Calculated properties

* S6 Sn2 Ti1 (space group #164): PBE+D3(BJ) enthalpy of formation -0.79 eV/atom
* Ga2 Se4 Zn1 (space group #5): PBE+D3(BJ) V/N 24.2 Å3/atom
* Co4 Hf1 Si4 Zr1 (space group #12), [100] axis strained uniaxially by +2%: MACE-MPA-0 (machine-learned potential) strain energy per atom 3.410 meV per atom, applied uniaxial stress (σ > 0 for tension) 4.012 GPa
* K1 La1 O6 Zr2 (space group #123): MACE-MPA-0 (machine-learned potential) bulk modulus B0 164 GPa
* C4 Pb1 Si3 (space group #38), atomic ordering with Pm symmetry: PBE+D3(BJ) (remark: doubtful: it includes the strain energy of another functional's geometry) energy relative to the ordered Amm2 structure -0.005 meV per atom
* Cr2 Fe1 Se4 (space group #12), biaxially strained by +3% in the (010) plane, cell otherwise fixed: DFT-LDA mean distance to the closest neighbouring atom 2.365 Å, shortest bond length from Se to its first coordination sphere 2.334 Å, maximum distance from Se to its first-shell neighbors 2.636 Å
* zinc blende GaAs (space group #216), [001] axis strained uniaxially by -3%: GGA-PBE V/N 23.7 Å3/atom [experimental value: unstrained GaAs (F-43m): volume 22.59 Å³/atom (diffraction)]
* Ag1 Li1 O6 Sb2 (space group #155): GGA-PBEsol V/N 11.4 Å3/atom
* Al2 Ga1 N4 Y1 (space group #156), constrained to the InGaAl2N4 lattice: GGA-PBE mean distance to the closest neighbouring atom 1.935 Å, average of the 4 shortest interatomic distances from the Y site 2.161 Å
* HfZrO4 (space group Cmmm): DFT-LDA theoretical lowest direct bandgap 3.570 eV
* Al1 C2 Ga1 Lu6 (space group #123): GGA-PBEsol V/N 20.4 Å3/atom
* Cl1 Tl1 (space group #216): GGA-PBEsol V/N 43.5 Å3/atom [experimental value: Cl1 Tl1 (Pm-3m): volume 29.68 Å³/atom (diffraction)]
* ordered Mg0.5Zn0.5S5 (space group #12): GLLB-SC CBM effective mass 2.21 m_e
* Cd1 S3 Se3 Zn5 (space group #8): GGA-PBEsol enthalpy of formation -0.70 eV/atom
* P1 W1 (space group #187): CHGNet 0.3.0 (machine-learned potential) (remark: without LO-TO splitting) highest phonon wavenumber at q = 0 (without LO–TO splitting) 258 1/cm
* Cd2 S3 Se1 Zn2 (space group #156), (0001)-plane biaxial strain: +1.5%: DFT-LDA theoretical lowest direct bandgap 0.955 eV
* Bi1 In3 O6 (space group #146), (11-20)-plane biaxial strain: +2.4%: PW91 (remark: doubtful) mh* (harmonic average over directions) 2.482 m_e
* Sc2SeTe2, sheet: RPBE ionisation energy 5.20 eV
* cubic NbN, constrained to the ZrN lattice: PET-OMAD-S (machine-learned potential) bulk modulus B0 184 GPa [experimental value: unstrained NbN (Fm-3m): bulk modulus 292 GPa (single crystal, from measured single-crystal elastic constants)]
* Mo2 Nb2 S5 Se3, sheet, biaxial in-plane strain ε = +1%: revPBE theoretical bandgap 0.00 eV
* Hf1 Pt1 Se6 Sn1 (space group #156): r²SCAN (remark: doubtful: it includes the strain energy of another functional's geometry) enthalpy of formation -0.80 eV/atom
* HT-clinoenstatite MgSiO3, [001] axis strained uniaxially by -1%: PBE+D3(BJ) theoretical lowest direct bandgap 4.667 eV [experimental value: unstrained MgSiO3 (enstatite, Pbca): band gap 8.8 eV (300 K, normal-incidence specular reflectance)]
* beta-Si3N4 (space group #176), relaxed from P63: HSE theoretical bandgap 5.71 eV [experimental value: Si3N4 (amorphous): band gap 5.0 eV (approximate value)]
* Ba1 Ca1 Hf1 O6 Ti1 (space group #82), (001)-plane biaxial strain: -4.5%: HSE theoretical bandgap 4.80 eV